Simulation summary

Within TM, PtGe (P6$_3$/mmc, No. 194) (remark: doubtful: the cell isn't fully relaxed) is found to have a volume of 16.8 Å³ per atom. Experimentally, PtGe (Pnma) has a volume of 16.08 Å³/atom (diffraction).

CuPdZr$_2$ (P4/mmm, No. 123) (under uniaxial strain of +2% in the [110] direction) was studied in BEEF-vdW, where its density of states within about 0.2 eV of the Fermi level equals 1.125 states/eV per atom, its mean Fermi velocity equals 3.298 10⁵ m/s, its energy relative to the unstrained cell equals 1.804 meV/atom and its uniaxial stress, positive in tension equals 1.760 GPa.

Within hybrid DFT (HSE06), VZrS$_3$Se (Pm, No. 6) (remark: doubtful: it includes the strain energy of another functional's geometry) is found to have a formation energy of -1.29 eV per atom.

Within DFT (PBEsol), Al$_3$Sc$_2$YN$_6$ (Cm, No. 8) is found to have a mean distance from the Al site to its 6 nearest neighbours of 2.158 Å.

Within HSEsol, CrHf$_4$CN$_4$ (I4mm, No. 107) is found to have a computed band gap of 0.00 eV.

Within DFT (LDA), cubic SnK$_2$Cl$_6$ ((001)-plane biaxial strain: -2%) is found to have a volume of 24.6 Å³ per atom. Measurements on unstrained SnK2Cl6 (Fm-3m) find a volume of 27.45 Å³/atom (diffraction).

Within HSE12s, Ca$_2$BaNP (P4/mmm, No. 123) (under 6 GPa pressure) is found to have a computed smallest direct gap of 0.413 eV.

Pt$_5$Pu (R3m, No. 160) was studied in PET-OMat-S (machine-learned potential), where its volume equals 17.7 Å³ per atom.